DFT results

Zr$_4$S$_5$Se$_2$Te (space group P3m1, no. 156) was studied in GFN1-xTB (tight binding) (remark: doubtful: it relaxed to a cell whose proportions differ from the given one's by over 8%), where its volume equals 22.2 Å³ per atom.

Within WC, Ba2BiBr (space group R-3m) (-3% biaxial strain in the (0001) plane) is found to have a volume of 40.4 Å³ per atom.

Within LDA, GeSi7 (space group R-3m) (+1.6% biaxial strain in the (0001) plane) is found to have a volume of 22.1 Å³ per atom.

LaNbVSi$_2$C (space group P4/mmm, no. 123) (under an applied pressure of 5 GPa) was studied in PBEsol, where its change in volume equals -2.955 %.

Within SevenNet-l3i5 (machine-learned potential), intermetallic V$_3$W$_2$ (space group R$\bar{3}$m, no. 166) is found to have a volume of 14.5 Å³ per atom.

LaYO3 (space group P-6m2) (-0.8% biaxial strain in the (0001) plane) was studied in HSE06, where its theoretical smallest direct gap equals 3.522 eV, its hole mass (harmonic mean over directions) equals 1.536 m_e, its energy relative to the unstrained cell equals 2.041 meV/atom and its mean in-plane stress, positive in tension equals -1.777 GPa.

Within BEEF-vdW, yttrium nickel sulfide (YNiS$_3$) (space group Pnma, no. 62) is found to have a density of states within about 0.4 eV of the Fermi level of 0.446 states/eV per atom.

In experiments on CaB2O4 (orthorhombic, Pbcn), the formation enthalpy is -2031 kJ/mol. CaB$_2$O$_4$ (space group Cccm, no. 66) was studied in HSE06 (remark: doubtful: it includes the strain energy of another functional's geometry), where its formation energy equals -2.76 eV per atom.

When GeS (Pnma) is measured, the volume is 20.54 Å³/atom (diffraction). Within r2SCAN+SOC, cubic GeS (space group Fm$\bar{3}$m, no. 225) is found to have a volume of 19.6 Å³ per atom.

TiPt2S3Se3 (space group P3m1) was studied in r2SCAN (remark: doubtful: it includes the strain energy of another functional's geometry), where its formation energy equals -0.73 eV per atom.

Within AM05, Ti$_8$Si$_2$C$_3$N (space group Cm, no. 8) (sheared by +4.5% between the [001] and [010] axes) is found to have a density of states within about 0.4 eV of the Fermi level of 0.490 states/eV per atom.

SiGe (space group P3m1, no. 156) was studied in GLLB-SC, where its hole mass (harmonic mean over directions) equals 0.203 m_e.